Simulation summary

## rhombohedral ordered SnS0.25Se0.25Te0.5 in R3m, rhombohedral, +2.4% isotropic strain within the (11-20) plane
PET-OMat-S (machine-learned potential) results
remark: doubtful: the cells may differ in a second way, such as a distortion that only some of them made, so their differences needn't come from the stated change
E_strained − E_unstrained: 5.155 meV/atom

## rhombohedral BiLi2RbCl6 in R-3, rhombohedral
DFT (LDA) results
calculated band gap Eg: 3.64 eV

## tetragonal Zn2HfSi in P4/mmm, tetragonal
optB88-vdW results
heat of formation: -0.29 eV/atom

## Ca2AuCu in Fm-3m
SevenNet-l3i5 (machine-learned potential) results
bulk elastic modulus: 45 GPa

## Sr2CdO2ClBr in I4mm
MS1 results
calculated band gap Eg: 1.31 eV

## orthorhombic Ca3SeC3 in Cmmm, orthorhombic, uniaxial [010] strain of +1%
vdW-DF-C09 results
E_strained − E_unstrained: 1.035 meV/atom
uniaxial stress (tension positive): 1.638 GPa

## orthorhombic SbGaO3 in Pcca, orthorhombic
r2SCAN+D3(BJ)-ATM results
CBM effective mass: 0.37 mₑ

## trigonal Ga2InN2As in P3m1, trigonal, +3.6% biaxial strain in (10-10), no Poisson relaxation
hybrid DFT (HSE06) results
DOS near EF (about ±0.2 eV): 0.070 states/eV per atom
E_strained − E_unstrained: 32.56 meV/atom
⟨σ∥⟩ (tension positive): 8.336 GPa

## Mg2SiO4 in P-3m1
DD-r2SCANH results
calculated min. direct gap: 8.989 eV
experiment: Mg2SiO4 (forsterite, Pnma): band gap = 8.8 eV (298 K, approximate value)

## tetragonal InSc2YN4 in P4/mmm, tetragonal, -1% isotropic strain within the (001) plane
DFT (LDA) results
calculated band gap Eg: 0.38 eV

## orthorhombic ordered Ta0.5Nb1.5Ni in Amm2, orthorhombic, -1.6% isotropic strain within the (100) plane
DFT (r2SCAN) results
softest optical mode frequency at q = 0 (negative if unstable): 117.7 cm^-1

## hexagonal ScHBrI in P63mc, hexagonal, in the unit cell of YHBrI
PET-MAD-S 1.6+D3(BJ) (machine-learned potential) results
remark: without LO-TO splitting
highest phonon wavenumber at q = 0 (without LO–TO splitting): 900 cm^-1

## Hg2TeSe in Pmn21
HSE06+D3(BJ) results
energy of mixing ΔE_mix (reference states: HgSe and HgTe, both in space group Pnma): 11.27 meV/atom

## tetragonal Cu2SrSiAs in I4mm, tetragonal
DFT-PBEsol results
elastic tensor component C33: 155.0 GPa
elastic tensor component C44: 64.73 GPa
orientationally averaged unscreened plasma frequency: 4.519 eV
unscreened plasma energy in the basal plane: 4.752 eV
Drude ħω_p (c-axis component): 4.011 eV
bulk resistivity × MFP, directional mean: 18.41 10⁻¹⁶ Ω m²

## tetragonal ordered CdS0.4Te0.6 in I-4m2, tetragonal
hybrid DFT (HSE06) results
calculated band gap Eg: 1.42 eV

## cubic SnW3 in Pm-3n, cubic
DFT-PBEsol results
remark: without LO-TO splitting
highest phonon wavenumber at q = 0 (without LO–TO splitting): 221 cm^-1

## rocksaline MoMgN2, uniaxial [0001] strain of +2%
DFT (LDA) results
calculated min. direct gap: 1.673 eV

## Zn3SSeTe in Imm2
DFT (r2SCAN) results
density: 5.130 g/cm3
average nearest-neighbour interatomic distance: 2.446 angstrom
a-axis length: 4.061 angstrom
lattice parameter b: 4.062 angstrom
cell length c: 17.06 angstrom
average nearest-neighbor distance at the 4-coordinate Zn site: 2.482 angstrom

## CdHg2ZnS4 in Cm
hybrid DFT (HSE06) results
direction-averaged hole mass mh (harmonic mean): 0.303 mₑ

## Mn2CuGe in P4/mmm
HSEsol results
remark: doubtful: it relaxed to a cell whose proportions differ from the given one's by over 8%
DOS near EF (about ±0.2 eV): 0.213 states/eV per atom
spin polarisation in the vicinity of the Fermi level: 12.04 %
Hill shear modulus: 50.58 GPa
Young's modulus (Voigt–Reuss–Hill average): 128.0 GPa
elastic tensor component C11: 150.0 GPa
elastic tensor component C12: 34.30 GPa

## tetragonal Cu3SrO4 in P4/mmm, tetragonal
DFT-PBEsol results
calculated band gap Eg: 0.00 eV

## tetragonal Cu2CaSiS4 in I-42m, tetragonal, uniaxial [100] strain of -0.8%
DFT-PBEsol results
E_strained − E_unstrained: 0.162 meV/atom
uniaxial stress (tension positive): -0.334 GPa

## cubic AlLa3S in Pm-3m, cubic
DFT (r2SCAN) results
softest optical mode frequency at q = 0 (negative if unstable): 15.97 cm^-1

## tetragonal cadmium silicon diarsenide (CdSiAs2) in I-42d, tetragonal, in the unit cell of ZnSiAs2
SCAN results
calculated min. direct gap: 1.510 eV
experiment: unstrained CdSiAs2 (I-42d): band gap = 1.6 eV